Calculations on a thin film exposing the (100) face of Ta4N5 (approximately 14 Å thick, with O on the outermost N sites) with HSE06 hybrid DFT yield a calculated band gap of 0.00 eV. With HSE12, we obtain for a (100)-oriented Hf3In4 surface [P4/mbm] (15.2 Å thick) a calculated band gap of 0.00 eV. With HSE06 hybrid DFT, we obtain for a thin film exposing the (110) face of Sn3AsTe2 (around 12 Å in thickness, indices relative to the ordered structure's axes, outermost Sn exchanged for Hf) a calculated band gap of 0.20 eV. Calculations on a (111)-oriented Hf6In2S surface [Fm-3m] (5.3 Å thick) with HSE06 hybrid DFT yield a calculated band gap of 0.00 eV. With r2SCAN+D3(BJ)-ATM, we obtain for ScCuSe2 [P3m1] a calculated band gap of 0.84 eV. With HSE06 hybrid DFT, we obtain for CoCuCrS4 [P222] (remark: doubtful) a calculated band gap of 0.20 eV. Calculations on GaAl7Sb8 [Pmm2] with r2SCAN50 yield a calculated band gap of 3.40 eV. With DD-RSH-CAM, we obtain for GeC2N4 [Pn-3m] a calculated band gap of 7.89 eV. Calculations on a (10-10)-oriented Ti2ZnN MAX phase surface (7.8 Å thick) with HSE06 hybrid DFT yield a calculated band gap of 0.00 eV. Calculations on a (100)-oriented Cu2InAlTe4 surface [I-42m] (15.2 Å thick) with HISS yield a calculated band gap of 1.50 eV. Calculations on LaPd2Au [Pmma] with HSE06 hybrid DFT yield a calculated band gap of 0.00 eV. With r2SCAN+D3(BJ), we obtain for 1T-NbSe2 [P-3m1] a calculated band gap of 0.00 eV. As measured, NbSe2 (P63/mmc) has a band gap of 0 eV (a metal, no gap).